First-principles data

- Be$_{3}$S$_{5}$Zn$_{2}$ (R3m): PET-OMat-S (machine-learned potential) (remark: without LO-TO splitting) highest optical phonon frequency at Γ 619 cm^-1
- SbN9 (R-3), at 8 GPa: GW (G₀W₀@PBEsol) computed electronic band gap 3.3 eV
- AgScTe$_{2}$ (P$\bar{4}$m2): DFT-LDA mean atomic volume 29 Å^3/atom
- PtIr2 (P-3m1): DFT (PBEsol) electronic density of states near the Fermi level (within about 0.2 eV) 1.157 states/eV per atom, average band velocity magnitude at E$_{F}$ 4.916 10⁵ m/s, polycrystalline shear modulus in the Voigt-Reuss-Hill approximation 171.3 GPa, VRH Young's modulus 442.0 GPa, C11 603.8 GPa, C12 245.9 GPa
- CuGaScTi (P4mm): OFR2 mean atomic volume 16 Å^3/atom
- SrCaMgAsBi (Cmc21): vdW-DF3-opt2 E$_{f}$ -1.0 eV/atom
- IrLaNi (P$\bar{6}$m2): r2SCAN meta-GGA cell length a 4.148 Å, cell parameter along the c axis 4.113 Å, density ρ 10.56 g/cm^3, average distance from each atom to its closest neighbor 2.649 Å
- F$_{2}$Fe$_{2}$OPb$_{2}$S$_{2}$ (I4/mmm), under 6 GPa pressure: PBEsol+DMFT computed electronic band gap 1.4 eV
- AlInP$_{2}$ (P$\bar{4}$m2), biaxially strained by -3% in the (100) plane: HSE06 hybrid DFT computed electronic band gap 1.7 eV; vs experiment: Al0.5In0.5P (alloy, F-43m): smallest direct gap = 2.69 eV (film, 5 K)
- Cl$_{4}$F$_{4}$K$_{3}$Rb (Amm2): SevenNet-l3i5 (machine-learned potential) E$_{f}$ -1.9 eV/atom
- AlPtZr (P$\bar{6}$2m): HSE12s mean atomic volume 18 Å^3/atom
- Mg2ScPd3 (P4/mmm), +3% uniaxial strain along [110], other dimensions held: sX-LDA computed electronic band gap 0.0 eV
- kotulskite (palladium monotelluride), -0.75% [0001] uniaxial strain: HSE06 hybrid DFT (remark: without LO-TO splitting) highest optical phonon frequency at Γ 188 cm^-1
- CdHfZn$_{4}$ (P6/mmm): DFT (PBEsol) in-plane ρλ product 14.40 10⁻¹⁶ Ω m², (ρλ)_c 10.63 10⁻¹⁶ Ω m², Poisson's ratio (Voigt–Reuss–Hill average) 0.309, v$_{L}$ (polycrystal) 3.984 km/s, aggregate shear-wave velocity V$_{S}$ 2.095 km/s, Debye temperature from elastic constants 275.3 K
- As$_{3}$P (P$\bar{3}$m1): HSE06+D3(BJ) computed electronic band gap 0.0 eV
- HfN$_{4}$VZr$_{2}$ (Pmmm), with the lattice vectors of HfZr$_{2}$TiN$_{4}$: DFT (PBEsol) (remark: doubtful) max. atomic spin moment m$_{s}$ 1.086 μB